Calculated properties

According to PET-OMAD-S (machine-learned potential), Hg$_2$AgAlS$_4$ (I$\bar{4}$2m) has an enthalpy of formation of -0.47 eV/atom. At the GGA-PBEsol level, corundum-type gallium oxide (under uniaxial strain of +3% in the [1$\bar{1}$00] direction) shows a volume of 9.8 A^3/atom. When unstrained Ga2O3 (C2/m) is measured, the volume is 10.44 Å³/atom (273 K, diffraction).